First-principles data

tetragonal Ti3Bi4O12, external pressure of 5 GPa
functional: r2SCAN0
theoretical smallest valence-to-conduction band gap at the same k-point: 4.918 eV

TiGe2O6 (No. 162)
functional: PBEsol
volume: 10 Å³ per atom

rhombohedral BiAgSe2 (No. 166), external pressure of 3 GPa
functional: M11
theoretical smallest valence-to-conduction band gap at the same k-point: 5.434 eV
median energy of optical excitations: 7.064 eV

TaSi5CGe5 (P3m1)
functional: r2SCAN
density of states within about 0.4 eV of the Fermi energy: 0.370 states/eV per atom

CuRh5 (No. 164)
functional: rVV10
volume: 14 Å³ per atom

cubic perovskite PbSnO3 (Pm-3m)
functional: PBEsol
theoretical smallest valence-to-conduction band gap at the same k-point: 2.468 eV
measured: PbSnO3 (Fd-3m): band gap 2.8 eV (powder, UV-vis diffuse reflectance)

AlGa3P2As2 (No. 42), +1% biaxial strain parallel to (100)
functional: DD-r2SCANH
theoretical bandgap energy: 1.9 eV

AuCu5P (P4/mmm)
functional: revTPSS
density of states within about 0.2 eV of the Fermi energy: 0.371 states/eV per atom

MgCdS2 (P4/mmm)
functional: PBEsol
volume: 19 Å³ per atom

Ta2Mg2O7 (No. 12), -0.5% [100] uniaxial strain
functional: PBEsol
electron band mass: 1.72 m0

Np2KTe6 (No. 71)
functional: HISS
magnetic moment: 0.7 μ_B/atom

Al2Li2SiS6 (No. 9)
functional: r2SCAN
theoretical smallest valence-to-conduction band gap at the same k-point: 3.421 eV

Ga2In2As3Sb (No. 42)
functional: SCAN+rVV10
enthalpy of formation: -0.2 eV per atom

MnFeIr2Co2In2 (I222)
functional: vdW-DF2
remark: doubtful: it includes the strain energy of another functional's geometry
total energy with respect to the P-4m2 configuration with 100% unlike-atom pairs: 19.87 meV per atom

Rh5RuTi2 (No. 139)
functional: PET-OMAD-S (machine-learned potential)
enthalpy of formation: -0.6 eV per atom

Ca2ZnCuO4 (Cmmm)
functional: PBEsol
volume: 12 Å³ per atom

Tl6Co5Mn (No. 65)
functional: PBEsol
magnetic moment: 0.6 μ_B/atom

Ac2O3 (No. 164), -3% biaxial strain parallel to (0001)
functional: HSEsol
theoretical bandgap energy: 4.7 eV

Al3Cu3SiSe8 (No. 81)
functional: PET-MAD-S 1.6 (machine-learned potential)
incompressibility: 56 GPa

Pd6CoAl2 (Fmmm), +2% biaxial strain in the (001) plane, other dimensions held
functional: PBEsol+DMFT
largest local d moment surviving at long times in the paramagnet: 1.875 Bohr magnetons
highest instantaneous on-site magnetic moment of the d electrons: 1.973 Bohr magnetons

Ge2BiNbO6 (No. 146)
functional: r2SCAN+rVV10
hole effective mass mh* harmonically averaged over directions: 0.768 m0

MoIrCo5Al (Amm2), -1.5% biaxial strain in the (100) plane
functional: PBEsol
volume: 11 Å³ per atom

AlMo2Ti3 (No. 123), external pressure of 8 GPa
functional: r2SCAN
theoretical bandgap energy: 0.0 eV

Mo15Nb (No. 221)
functional: HISS+SOC
theoretical bandgap energy: 0.0 eV

Cu2PdMg4 (No. 166)
functional: PBEsol
incompressibility: 66 GPa

Cu2CaSrAs2 (No. 164), -0.75% [0001] uniaxial strain
functional: r2SCAN
a: 4.212 Å
unit-cell edge length c: 8.193 Å
ρ_calc: 5.339 g cm⁻³
avg. NN distance rNN: 2.677 Å
shortest Ca–X distance (X in the first shell): 3.097 Å
d_max from Ca to its first coordination shell: 3.121 Å

PbPtDy (No. 216), in the unit cell of DyAuPb
functional: PBEsol
magnetic moment: 1.6 μ_B/atom

CrHfCN (R3m)
functional: PBEsol
remark: not the ground state
density of states within about 0.2 eV of the Fermi energy: 0.559 states/eV per atom
mean magnitude of the group velocity on the Fermi surface: 3.016 10⁵ m/s
spin polarization near EF: 53.39 %
max. atomic spin moment ms: 2.203 Bohr magnetons

Al8Pt3Pd3 (No. 10)
functional: PBEsol
volume: 16 Å³ per atom

MgCd3S2Se2 (R3m)
functional: PBEsol+D3(BJ)
remark: without LO-TO splitting
highest Γ-point phonon frequency: 328 cm⁻¹

MoFe3 (Cmcm)
functional: MACE-MPA-0 (machine-learned potential)
lowest zone-center optical phonon frequency (negative if imaginary): 119.2 cm⁻¹

AgAu7CuSn2 (Cm)
functional: HSEsol
density of states within about 0.4 eV of the Fermi energy: 0.271 states/eV per atom